Crystal & Symmetry & Case & Theory & Result & experiment \\
\hline
Hg$_2$In$_8$SnSe$_3$S$_{13}$ & Cm, no. 8 & - & r2SCAN+rVV10 & rigidity modulus 23 GPa; E 61 GPa & - \\
BaAgIn$_4$ & Cmcm, no. 63 & - & DFT (r2SCAN) & magnetic moment per atom 0.00 μB per atom & - \\
Cs2MgF4 & I4/mmm & - & DFT (r2SCAN) & ρ 4.72 g/cm^3; E$_{compound}$ − E$_{competing}$ phases 3 meV/atom; cohesion energy 4.28 eV per atom & - \\
Ba$_{16}$AgAl$_6$NbSb$_8$S$_{40}$ & Cm, no. 8 & - & HSEsol & V/N 26.4 Å^3/atom & - \\
Mn$_3$GaC & Pm$\bar{3}$m, no. 221 & - & DFT (r2SCAN) & ρ 6.50 g/cm^3; E$_{compound}$ − E$_{competing}$ phases -5 meV/atom; cohesion energy 4.19 eV per atom; DOS at the Fermi level 0.46 per eV per atom & - \\
Ba$_7$InV$_{16}$O$_{40}$(SeO$_3$)$_8$ & Pmn2$_1$, no. 31 & - & DFT (r2SCAN) & V/N 14.1 Å^3/atom & - \\
La2Ir5Ga2 & R-3m & - & DFT (r2SCAN) & V/N 18.1 Å^3/atom & - \\
UW$_7$Sb$_{16}$O$_{48}$ & P1, no. 1 & - & r2SCANh & magnetic moment per atom 0.00 μB per atom & - \\
LiMnCrO$_4$ & P4$_1$22, no. 91 & - & r2SCANh & magnetic moment per atom 0.00 μB per atom & - \\
Li$_3$GaN$_2$ (lithium gallium nitride) & Ia$\bar{3}$, no. 206 & - & DFT (r2SCAN) & E$_{form}$ -0.66 eV per atom & - \\
Pb$_3$CuSiSe$_4$Br$_3$ & P6$_3$, no. 173 & - & DFT (r2SCAN) & V/N 28.1 Å^3/atom & - \\
Cu(NO$_3$)$_2$ (copper(II) nitrate) & Pbca, no. 61 & - & r2SCAN+U+rVV10 & ρ 3.08 g/cm^3; E$_{compound}$ − E$_{competing}$ phases -69 meV/atom & - \\
Hf$_{31}$RuO$_{64}$ & P$\bar{4}$2m, no. 111 & - & DFT (r2SCAN) & E$_{form}$ -3.66 eV per atom & - \\
GeTe & R-3m & - & r2SCAN+rVV10 & V/N 28.6 Å^3/atom & GeTe (Fm-3m): volume = 26.81 Å³/atom (diffraction) \\
(001)-oriented Li$_4$CdZnIn$_4$Se$_4$S$_6$ surface & P2$_1$/m, no. 11 & - & HSE06, as a correction to r2SCAN+rVV10 & HSE06 ionization potential 7.28 eV; electron affinity χ calculated with HSE06 4.87 eV & - \\
NaNb12C9S6 & P-31m & - & DFT (r2SCAN) & magnetic moment per atom 0.00 μB per atom & - \\
Re$_2$B$_3$ & P$\bar{3}$m1, no. 164 & - & DFT (r2SCAN) & bulk modulus B 358 GPa & - \\
In3Ga3Al2As8 & I-43m & - & r2SCAN+rVV10 & V/N 24.5 Å^3/atom & - \\
Mg$_{31}$BeSe$_{32}$ & P$\bar{4}$3m, no. 215 & - & HSEsol & computed energy gap 3.55 eV & - \\
RbNaDy$_2$O$_4$ & P6$_3$/mmc, no. 194 & - & DFT (PBEsol) & ρ 6.78 g/cm^3 & - \\
Ti3Si & Pm-3m & - & DFT (r2SCAN) & computed energy gap 0.00 eV & - \\
NaLiO & P4/nmm, no. 129 & gap: HSE06, wavelength: 589, thickness: 500 & r2SCAN with independent particles and HSE06's gap, at long wavelengths & index of refraction n(λ → ∞) at the independent-particle level 1.61; long-wavelength birefringence in the independent-particle approximation 0.027 & - \\
Y2Ti3O7S2 & Amm2 & (011) surface & DFT (r2SCAN) & surface energy γ 1.06 J m⁻² & - \\
(010)-oriented Ca$_2$Re$_2$O$_7$ surface & Cmc2$_1$, no. 36 & - & DFT (r2SCAN) & surface energy γ 0.66 J m⁻² & - \\